Calculations on Li2O (Fm-3m) with DFT (PBEsol) (remark: without LO-TO splitting) yield a maximum zone-center phonon frequency (no LO-TO splitting) of 539 cm⁻¹. Experimentally, Li2O (Fm-3m) has a highest zone-centre phonon of 520 cm⁻¹ (antifluorite, powder, Raman spectroscopy).
Calculations on CHfNTi (No. 156) with SevenNet-l3i5 (machine-learned potential) (remark: without LO-TO splitting) yield a maximum zone-center phonon frequency (no LO-TO splitting) of 787 cm⁻¹.
Calculations on As3Ga4Sb (No. 156) with DFT (PBEsol) (remark: without LO-TO splitting) yield a maximum zone-center phonon frequency (no LO-TO splitting) of 260 cm⁻¹.
With DFT (r2SCAN), we obtain for rock-salt SY (remark: without LO-TO splitting) a maximum zone-center phonon frequency (no LO-TO splitting) of 291 cm⁻¹.
With PBE+rVV10L, we obtain for hexagonal close-packed Mg (biaxially strained by +3% in the (10-10) plane) (remark: without LO-TO splitting) a maximum zone-center phonon frequency (no LO-TO splitting) of 228 cm⁻¹. Experiment gives unstrained Mg (hcp, P63/mmc) a highest zone-centre phonon of 7.23 THz (290 K, Γ3+ mode, from force-constant fit to measured phonon data).
Calculations on INa (No. 225) with PET-OMAD-S (machine-learned potential) (remark: without LO-TO splitting) yield a maximum zone-center phonon frequency (no LO-TO splitting) of 113 cm⁻¹. Experimentally, INa (Fm-3m) has a highest zone-centre phonon of 115 cm⁻¹ (film, far-infrared transmission).
With DFT (PBEsol), we obtain for Be (No. 194) (under 10 GPa) (remark: without LO-TO splitting) a maximum zone-center phonon frequency (no LO-TO splitting) of 763 cm⁻¹.
Calculations on low cristobalite (O2Si) (under 1.5 GPa) with DFT (PBEsol) (remark: without LO-TO splitting) yield a maximum zone-center phonon frequency (no LO-TO splitting) of 1159 cm⁻¹. When O2Si (P41212) at ambient pressure is measured, the highest zone-centre phonon is 1196 cm⁻¹ (powder, infrared spectroscopy).
With PET-OMAD-S (machine-learned potential), we obtain for c-Si (remark: without LO-TO splitting) a maximum zone-center phonon frequency (no LO-TO splitting) of 506 cm⁻¹. In experiments on Si (Fd-3m), the highest zone-centre phonon is 520 cm⁻¹ (diamond cubic, single crystal, micro-Raman).
With DFT (PBEsol), we obtain for D022 Al3Ta (remark: without LO-TO splitting) a maximum zone-center phonon frequency (no LO-TO splitting) of 361 cm⁻¹.
With DFT (PBEsol), we obtain for Cu3Au-type Cu3Pd ((001) biaxial strain, ε∥ = +1.6%, ε⊥ = 0) (remark: without LO-TO splitting) a maximum zone-center phonon frequency (no LO-TO splitting) of 234 cm⁻¹.
Calculations on CdAs2 (I4122) with DFT (PBEsol) (remark: without LO-TO splitting) yield a maximum zone-center phonon frequency (no LO-TO splitting) of 253 cm⁻¹.
With PET-MAD-S 1.6 (machine-learned potential), we obtain for LiGa2 (Fm-3m) (remark: without LO-TO splitting) a maximum zone-center phonon frequency (no LO-TO splitting) of 432 cm⁻¹.
Calculations on half-Heusler NiSbSc with DFT (PBEsol) (remark: without LO-TO splitting) yield a maximum zone-center phonon frequency (no LO-TO splitting) of 247 cm⁻¹.
Calculations on TaWNb2 (F-43m) with SevenNet-l3i5 (machine-learned potential) (remark: without LO-TO splitting) yield a maximum zone-center phonon frequency (no LO-TO splitting) of 187 cm⁻¹.
Calculations on AsBGaSb (No. 160) with MACE-MPA-0 (machine-learned potential) (remark: without LO-TO splitting) yield a maximum zone-center phonon frequency (no LO-TO splitting) of 395 cm⁻¹.
With PET-MAD-S 1.6 (machine-learned potential), we obtain for TiMo2 (I4/mmm) (remark: without LO-TO splitting) a maximum zone-center phonon frequency (no LO-TO splitting) of 262 cm⁻¹.
With GFN1-xTB (tight binding), we obtain for Al4P3As (P-4m2) (remark: without LO-TO splitting) a maximum zone-center phonon frequency (no LO-TO splitting) of 421 cm⁻¹.
With DFT (PBEsol), we obtain for hexagonal Na3Sb (biaxially strained by -2% in the (0001) plane) (remark: without LO-TO splitting) a maximum zone-center phonon frequency (no LO-TO splitting) of 203 cm⁻¹.
Calculations on C (No. 227) (under uniaxial strain of +1.6% in the [001] direction) with GFN1-xTB (tight binding) (remark: without LO-TO splitting) yield a maximum zone-center phonon frequency (no LO-TO splitting) of 1308 cm⁻¹. Measurements on unstrained C (diamond, Fd-3m) find a highest zone-centre phonon of 1332 cm⁻¹ (single crystal, Raman).
Calculations on CoTa2 (No. 140) with DFT (PBEsol) (remark: without LO-TO splitting) yield a maximum zone-center phonon frequency (no LO-TO splitting) of 332 cm⁻¹.
Calculations on CHf2N2Nb (No. 164) with PET-OMat-S (machine-learned potential) (remark: without LO-TO splitting) yield a maximum zone-center phonon frequency (no LO-TO splitting) of 622 cm⁻¹.
With DFT (PBE), we obtain for OsB2 (P63/mmc) (remark: without LO-TO splitting) a maximum zone-center phonon frequency (no LO-TO splitting) of 712 cm⁻¹.
With GFN1-xTB (tight binding), we obtain for rock-salt CTi (remark: without LO-TO splitting) a maximum zone-center phonon frequency (no LO-TO splitting) of 380 cm⁻¹.
Calculations on ThCr2Si2-type BaCu2S2 (biaxially strained by +1.5% in the (001) plane) with DFT (PBEsol) (remark: without LO-TO splitting) yield a maximum zone-center phonon frequency (no LO-TO splitting) of 295 cm⁻¹.
Calculations on AgAl2Cu (No. 10) with DFT-LDA (remark: without LO-TO splitting) yield a maximum zone-center phonon frequency (no LO-TO splitting) of 361 cm⁻¹.
Calculations on sphalerite-type CdTe (under 4.5 GPa) with DFT (PBEsol) (remark: without LO-TO splitting) yield a maximum zone-center phonon frequency (no LO-TO splitting) of 166 cm⁻¹. When CdTe (F-43m) at ambient pressure is measured, the highest zone-centre phonon is 141 cm⁻¹ (Raman scattering).
With DFT (PBE), we obtain for B3 BeS (under uniaxial strain of -1.5% in the [111] direction) (remark: without LO-TO splitting) a maximum zone-center phonon frequency (no LO-TO splitting) of 578 cm⁻¹.
Calculations on L1₁-ordered CuPt (biaxially strained by +1% in the (0001) plane) with PET-MAD-S 1.6 (machine-learned potential) (remark: without LO-TO splitting) yield a maximum zone-center phonon frequency (no LO-TO splitting) of 246 cm⁻¹.
Calculations on α-Mg3Bi2 (P-3m1) with PET-OMAD-S (machine-learned potential) (remark: without LO-TO splitting) yield a maximum zone-center phonon frequency (no LO-TO splitting) of 223 cm⁻¹.
With PET-OMAD-S (machine-learned potential), we obtain for C3Ti2Zr (No. 139) (remark: without LO-TO splitting) a maximum zone-center phonon frequency (no LO-TO splitting) of 674 cm⁻¹.
Calculations on C3HfTi2 (No. 164) with DFT (PBEsol) (remark: without LO-TO splitting) yield a maximum zone-center phonon frequency (no LO-TO splitting) of 692 cm⁻¹.